Calculated properties

Calculations on Ti₃Pt₃GeSi₂ (P6̄, no. 174) with MACE-MPA-0 (machine-learned potential) yield an incompressibility of 163 GPa. With DFT (LDA), we obtain for VI₂ (P3̄m1, no. 164) an incompressibility of 24 GPa. Measurements on it find a bulk modulus of 27.4 GPa. With PET-OMAD-S (machine-learned potential), we obtain for La₂CuAl (P4/mmm, no. 123) (remark: doubtful: it relaxed to a cell whose proportions differ from the given one's by over 8%) an incompressibility of 57 GPa. Calculations on Cs₂Pb₂Cl₃Br₃ (Pmmm, no. 47) with PET-MAD-S 1.6 (machine-learned potential) yield an incompressibility of 22 GPa. Calculations on Au₃AgSn₄ (R3, no. 146) with PET-OMAD-S (machine-learned potential) yield an incompressibility of 81 GPa. Calculations on SrTi₂HfO₆ (P4/mmm, no. 123) with DFT-PBEsol yield an incompressibility of 196 GPa. Calculations on cubic SrTiO₃ (Pm3̄m, no. 221) with DFT-PBEsol yield an incompressibility of 185 GPa. As measured, it has a bulk modulus of 177 GPa (cubic perovskite, resonant ultrasound spectroscopy). With DFT-PBE, we obtain for MgSnP₂ (P3m1, no. 156) an incompressibility of 52 GPa. With MACE-MPA-0 (machine-learned potential), we obtain for CdZnHf₂O₆ (R3, no. 146) an incompressibility of 142 GPa. With GFN1-xTB (tight binding), we obtain for SnBi2Se4 (Cccm) an incompressibility of 80 GPa. With SevenNet-l3i5 (machine-learned potential), we obtain for Sr2MnFeO6 (P4/mmm) an incompressibility of 110 GPa. With DFT-PBE, we obtain for Sc₃Y₂N₅ (I4/mmm, no. 139) an incompressibility of 174 GPa. With optB88-vdW, we obtain for hcp Ag (P63/mmc) an incompressibility of 94 GPa. When Ag (Fm-3m) is measured, the bulk modulus is 100 GPa (approximate value). Calculations on ZnO (P4₂/mnm, no. 136) with DFT (LDA) yield an incompressibility of 153 GPa. Measurements on ZnO (P63mc) find a bulk modulus of 143.6 GPa (ultrasonics). Calculations on Ge₇C (P3m1, no. 156) with PET-MAD-S 1.6 (machine-learned potential) yield an incompressibility of 77 GPa. Calculations on Al₄TeSe₂S (P3m1, no. 156) with PET-OMat-S+D3(BJ) (machine-learned potential) yield an incompressibility of 29 GPa. Calculations on CdHgZn₂S₄ (P1, no. 1) (P1 order with 58% unlike pairs) with Stillinger-Weber (force field) yield an incompressibility of 75 GPa. Calculations on fcc Ir (Fm3̄m, no. 225) with DFT-PBEsol yield an incompressibility of 391 GPa. In the lab, it shows a bulk modulus of 370 GPa (fcc). With DFT-r2SCAN, we obtain for rocksalt InN (Fm3̄m, no. 225) an incompressibility of 188 GPa. Experiment gives it a bulk modulus of 170 GPa (rocksalt). With MACE-MPA-0+D3(BJ) (machine-learned potential), we obtain for delta-HAlO₂ (Pmn2₁, no. 31) an incompressibility of 148 GPa. Experiment gives it a bulk modulus of 162.9 GPa (single crystal, Brillouin scattering). Calculations on TlAlSb₂ (P4̄m2, no. 115) with DFT (LDA) yield an incompressibility of 47 GPa. With PET-OMat-S (machine-learned potential), we obtain for HfWSi₄ (Amm2, no. 38) an incompressibility of 151 GPa. With r2SCAN+D3(BJ), we obtain for Ca6GaN5 (P63/mcm) an incompressibility of 81 GPa. With PET-OMat-S+D3(BJ) (machine-learned potential), we obtain for Rb2PdC2 (P-3m1) (on the lattice of K2PdC2) an incompressibility of 49 GPa. With DFT-PBEsol, we obtain for HgPbTe₂ (P4/mmm, no. 123) an incompressibility of 48 GPa. Calculations on SnSiTe (P4/nmm) with PBE+D3(BJ) yield an incompressibility of 50 GPa. Calculations on ScN (F4̄3m, no. 216) (on the lattice of InN) with DFT-PBEsol yield an incompressibility of 104 GPa. In experiments on ScN (Fm-3m), the bulk modulus is 221 GPa (powder, synchrotron XRD in a diamond anvil cell to 53.9 GPa). With rVV10, we obtain for PbGeSe₃ (P3m1, no. 156) an incompressibility of 45 GPa. With DFT-r2SCAN, we obtain for trigonal Te an incompressibility of 16 GPa. Experiment gives it a bulk modulus of 23 GPa (measurement temperature between 1 and 300 K). Calculations on cubic perovskite SrSnO₃ with rigid-ion Morse (force field) yield an incompressibility of 155 GPa. Calculations on MgGa₂O₄ (R3m, no. 160) with DFT-PBE yield an incompressibility of 162 GPa. In experiments on MgGa2O4 (spinel, Fd-3m), the bulk modulus is 192 GPa (single crystal, 298 K, calculated from measured stiffnesses). With SevenNet-l3i5 (machine-learned potential), we obtain for K₂SbNbO₆ (Fm3̄m, no. 225) an incompressibility of 168 GPa.